{"compound": "Zr2LaNaO6", "space_group": "#51", "system": "+2.4% biaxial strain in the (010) plane", "method": "rev-vdW-DF2", "calculated band gap Eg [eV]": 3.5}
{"compound": "Zr2WGe6", "space_group": "C222", "system": "+4.5% shear strain between [100] and [010]", "method": "DFT (PBEsol)", "electronic density of states near the Fermi level (within about 0.2 eV) [states/eV per atom]": 0.282, "strain energy per atom [meV per atom]": 11.16, "tangential stress [GPa]": 4.847}
{"compound": "Al2NP", "space_group": "#160", "system": "+3.38% shear strain between [0001] and [1-100]", "method": "PBE+D3(BJ)", "lowest ω_opt(Γ) (< 0 if imaginary) [cm^-1]": 145.6}
{"compound": "Mg6S4TeSe", "space_group": "#146", "method": "PBE+D3", "calculated band gap Eg [eV]": 2.7}
{"compound": "LuAP (LuAlO3)", "space_group": "#74", "method": "DFT (PBEsol)", "volume per atom [A^3/atom]": 10}
{"compound": "thortveitite-type cadmium pyroarsenate", "method": "DFT (PBEsol)", "formation energy per atom [eV per atom]": -1.1}
{"compound": "La2TiFeO6", "space_group": "R-3", "system": "-2% biaxial strain in the (0001) plane", "method": "SevenNet-l3i5 (machine-learned potential)", "volume per atom [A^3/atom]": 12}
{"compound": "TaNb2VO10", "space_group": "Pm", "method": "r2SCAN meta-GGA", "me* [m₀]": 2.13}
{"compound": "HfSn3O8", "space_group": "P-42m", "method": "revPBE", "me* [m₀]": 0.22}
{"compound": "ReMoS4", "space_group": "#6", "system": "-0.5% uniaxial strain along [100]", "method": "r2SCAN+D3(BJ)", "volume per atom [A^3/atom]": 18}
{"compound": "Al5Co2", "space_group": "#12", "method": "DFT-LDA", "volume per atom [A^3/atom]": 13, "lab value": "Al5Co2 (P63/mmc): volume 13.67 Å³/atom (diffraction)"}
{"compound": "Ge8Si7C", "space_group": "#8", "system": "at 2 GPa", "method": "DFT (PBE)", "volume per atom [A^3/atom]": 20}
{"compound": "HfNb3Si4", "space_group": "Pm", "method": "DFT-LDA", "formation energy per atom [eV per atom]": -0.7}
{"compound": "Hg2Cd3S3Se2", "space_group": "#160", "system": "-1% biaxial strain in the (0001) plane", "method": "PET-MAD-S 1.6+D3(BJ) (machine-learned potential)", "lowest ω_opt(Γ) (< 0 if imaginary) [cm^-1]": 16.78}
{"compound": "W6C5", "space_group": "C2/m", "method": "PET-OMAD-S (machine-learned potential)", "polycrystalline shear modulus in the Voigt-Reuss-Hill approximation [GPa]": 188.1, "Young's modulus (Voigt–Reuss–Hill average) [GPa]": 482.2, "VRH Poisson's ratio": 0.282, "polycrystalline longitudinal sound velocity [km/s]": 6.155, "polycrystalline shear wave velocity [km/s]": 3.393, "Debye temperature ΘD from the average sound velocity [K]": 510.1}
{"compound": "ferrite (iron)", "method": "DFT (PBE)", "electronic density of states near the Fermi level (within about 0.2 eV) [states/eV per atom]": 0.965, "mean carrier speed at the Fermi energy [10⁵ m/s]": 3.908, "spin polarisation in the vicinity of the Fermi level [%]": 47.15, "polycrystalline shear modulus in the Voigt-Reuss-Hill approximation [GPa]": 84.10, "Young's modulus (Voigt–Reuss–Hill average) [GPa]": 220.4, "c11 [GPa]": 277.4, "lab value": "shear modulus 84 GPa (α, bcc), Young's modulus 197 GPa (298 K), C11 237 GPa (α, single crystal)"}